PtPbO4 [No. 109] was studied in DFT (PBEsol), where its volume equals 12.4 Å³ per atom.

Within MACE-MPA-0 (machine-learned potential), HfTi3CN2 [P1] (-1.6% uniaxial strain along [100]) is found to have an energy relative to the unstrained cell of 2.524 meV/atom and a uniaxial stress, positive in tension of -4.310 GPa.

ReNaF6 [No. 225] was studied in DFT (PBEsol), where its spin polarisation near the Fermi level equals 100 %, its shear modulus (Hill average) equals 9.06 GPa, its Young's modulus (Hill average) equals 24.14 GPa, its elastic constant C11 equals 59.80 GPa, its elastic constant C12 equals 5.89 GPa and its elastic constant C44 equals 3.44 GPa.

PtLaBa [No. 129] (same cell size and shape as BaCaPt) was studied in HSE06 hybrid DFT, where its calculated band gap equals 0.00 eV.

Zn2Ca3As4 [No. 12] was studied in DFT-LDA, where its density of states within about 0.2 eV of the Fermi level equals 0.151 states/eV per atom.

CuNiCo [No. 156] (pressure: 12 GPa) was studied in DFT (PBEsol), where its magnetic moment equals 0.67 μB per atom.

Within HSE06 hybrid DFT, KVCl6 [F-43m] (+2% uniaxial strain along [111]) is found to have a volume of 30.4 Å³ per atom.

Within DFT-LDA, magnesium acetylide (MgC2) [No. 136] is found to have a median energy of the optical transitions of 6.347 eV.

Within r2SCAN meta-GGA, Mo3NbTiTa [No. 8] is found to have a volume of 16.5 Å³ per atom.

GaAg2ZnLa4 [No. 166] (R-3m-ordered, unlike-pair fraction 50%) was studied in r2SCAN meta-GGA, where its density equals 6.913 g/cm³, its mean distance to the nearest neighbour equals 3.251 Å, its lattice constant a equals 5.352 Å and its lattice constant c equals 52.66 Å.

Within HSE06 hybrid DFT, Sn3P4 [No. 215] (biaxially strained by -0.8% in the (111) plane) is found to have a volume of 24.7 Å³ per atom.

ZnLiPtPd [No. 139] was studied in r2SCAN meta-GGA, where its volume equals 13.4 Å³ per atom.

When unstrained IrTe6Br3 (R-3c) is measured, a = 14.624, c = 9.848 Å (X-ray cell quoted from ICSD 423673). IrTe6Br3 [No. 167] (under uniaxial strain of +0.75% in the [0001] direction) was studied in r2SCAN+rVV10, where its lattice constant a equals 14.76 Å, its lattice constant c equals 9.919 Å, its density equals 6.372 g/cm³, its mean distance to the nearest neighbour equals 2.757 Å, its shortest distance from Ir to its first shell of neighbours equals 2.681 Å and its longest distance from Ir to its first shell of neighbours equals 2.681 Å.

Mo2VSe2Te4 [P3m1] (+1% biaxial strain in the (0001) plane) was studied in PBEsol+DMFT, where its largest lasting moment of a d shell in the paramagnet equals 0.761 μB, its largest instantaneous moment of a d shell equals 1.927 μB and its mass enhancement of the quasiparticles equals 1.635.

ZrTaSr2O6 [No. 148] was studied in MACE-MPA-0 (machine-learned potential), where its lowest optical phonon at the zone centre (negative if imaginary) equals -29.98 cm⁻¹.

ZrRuSi [P21/m] was studied in r2SCAN meta-GGA, where its shortest distance from Ru to another atom equals 2.372 Å.